According to GGA-PBEsol, Zr4Ag (I4/mmm, tetragonal) has an electron-phonon resistivity at 300 K of 54.4 micro-ohm cm.
At the r²SCAN level, TaTiSi2 (Pmn2_1, orthorhombic) shows an electron-phonon resistivity at 300 K of 29.8 micro-ohm cm.
According to r²SCAN, LaAuGa (Imm2, orthorhombic) has an electron-phonon resistivity at 300 K of 42.7 micro-ohm cm.
At the GGA-PBEsol level, Zr2VCN (C2, monoclinic) shows an electron-phonon resistivity at 300 K of 64.0 micro-ohm cm.
In experiments on Ti2AlN (P63/mmc), the resistivity is 25 μΩ cm (ceramic). According to r²SCAN, Ti2AlN (P6_3/mmc, hexagonal) has an electron-phonon resistivity at 300 K of 18.2 micro-ohm cm.
At the r²SCAN level, SrPtSb (P63/mmc) (remark: doubtful) shows an electron-phonon resistivity at 300 K of 48.2 micro-ohm cm.
According to r²SCAN, CdCuSi (F-43m, cubic) has an electron-phonon resistivity at 300 K of 10.5 micro-ohm cm.
At the r²SCAN level, Co2HfSi2 (I4/mmm) (+1.5% biaxial strain in the (100) plane) shows an electron-phonon resistivity at 300 K of 12.9 micro-ohm cm.
In the lab, Pt2Si (I4/mmm) shows a resistivity of 35.2 μΩ cm (film, 295 K, four-point probe). According to r²SCAN, α-Pt2Si has an electron-phonon resistivity at 300 K of 4.2 micro-ohm cm.
At the GGA-PBEsol level, TaNb2W2Mo (Cmmm) shows an electron-phonon resistivity at 300 K of 5.6 micro-ohm cm.
According to GGA-PBEsol, BaRhAl6 (P4/mmm, tetragonal) has an electron-phonon resistivity at 300 K of 15.3 micro-ohm cm.
At the GGA-PBEsol level, Sr2NiCuAs2 (P-6m2, hexagonal) (fixed Sr2NiCuP2 cell) shows an electron-phonon resistivity at 300 K of 17.4 micro-ohm cm.
According to GGA-PBEsol, ordered In0.25Al0.75 (Cmmm, orthorhombic) has an electron-phonon resistivity at 300 K of 5.6 micro-ohm cm.
At the r²SCAN level, Ta3Ru (P4/mmm, tetragonal) shows an electron-phonon resistivity at 300 K of 8.1 micro-ohm cm.
At the r²SCAN level, ScZr4TiSi4 (P4/m, tetragonal) shows an electron-phonon resistivity at 300 K of 84.0 micro-ohm cm.
At the GGA-PBEsol level, La4Sc (I4/m, tetragonal) (remark: doubtful) shows an electron-phonon resistivity at 300 K of 118.3 micro-ohm cm.